Crystal & Space group & Case & Functional & Remark & Result & experiment \\
\hline
In$_{2}$BNAs$_{2}$ & P3m1, No. 156 & - & PET-MAD-S 1.6 (machine-learned potential) & - & G$_{Hill}$ 31.79 GPa; VRH Young's modulus 84.30 GPa; stiffness matrix element C11 113.4 GPa; stiffness matrix element C12 45.72 GPa; stiffness matrix element C13 60.59 GPa; stiffness matrix element C33 196.3 GPa & - \\
Hg$_{2}$Sb$_{2}$Te$_{5}$ & P3m1, No. 156 & P3m1 order with 43% unlike pairs & PBE+D3(BJ) & - & computed energy band gap 0.0 eV & - \\
orthorhombic cesium lead tribromide & - & - & PBE0@PBE & - & computed minimum vertical band gap 4.504 eV & - \\
SnGe$_{2}$STe$_{2}$ & Cm, No. 8 & -1% uniaxial strain along [010] & PBE & - & directional harmonic mean hole mass ⟨1/m$_{h}$*⟩⁻¹ 0.240 m_0; ΔE vs. the undeformed cell 0.478 meV atom⁻¹; axial stress under uniaxial loading (tensile positive) -0.552 GPa & - \\
TaSnSe4 & P-3m1 & - & vdW-DF & doubtful & electronic density of states near the Fermi level (within about 0.4 eV) 0.551 states/eV per atom & - \\
ThPt2Si2 & I4/mmm & -3.6% biaxial strain in the (100) plane, other dimensions held & r²SCAN & - & lowest Γ-point phonon frequency excluding acoustic modes (imaginary reported as negative) 56.23 1/cm & - \\
lithium scandium oxide (LiScO$_{2}$) & P6$_{3}$/mmc, No. 194 & - & LDA & without LO-TO splitting & highest optical phonon frequency at Γ 955 1/cm & - \\
RuTiSr$_{2}$O$_{6}$ & I4/m, No. 87 & - & PBE & without LO-TO splitting & highest optical phonon frequency at Γ 766 1/cm & - \\
MoGe & P2$_{1}$3, No. 198 & +2% biaxial strain in the (001) plane & PBEsol & - & V/N 16 Å³/atom & - \\
Pb$_{2}$CaSb$_{2}$ & P$\bar{3}$m1, No. 164 & - & PBEsol & - & lowest Γ-point phonon frequency excluding acoustic modes (imaginary reported as negative) 36.67 1/cm & - \\
RbNaF2 & R-3m & - & SevenNet-0+D3(BJ) (machine-learned potential) & - & formation energy per atom -2.7 eV per atom & - \\
Pd$_{5}$Pt$_{4}$Fe$_{2}$Mn & Pmmm, No. 47 & - & PBEsol & - & magnetic moment 1.1 μ_B/atom & - \\
rutile GeO2 & P42/mnm & -1% biaxial strain in the (100) plane & HSE06 & - & computed energy band gap 3.9 eV & unstrained GeO2 (rutile, P42/mnm): band gap 4.68 eV (10 K, optical absorption) \\
AgCuCs$_{6}$O$_{2}$ & P$\bar{6}$m2, No. 187 & -0.5% biaxial strain in the (0001) plane & r²SCAN & - & lattice parameter a 8.001 Å; lattice parameter c 7.187 Å; crystal density 4.171 g/cc; average nearest-neighbor distance 3.060 Å; shortest O–neighbor distance in the first coordination shell 2.824 Å; distance from O to its farthest first-shell neighbor 2.825 Å & - \\
BaCO3 & Pnma & - & PBE & - & m$_{e}$* 0.59 m_0 & - \\
Hg$_{5}$SSe$_{2}$Te$_{2}$ & R3m, No. 160 & - & PBEsol & without LO-TO splitting & highest optical phonon frequency at Γ 239 1/cm & - \\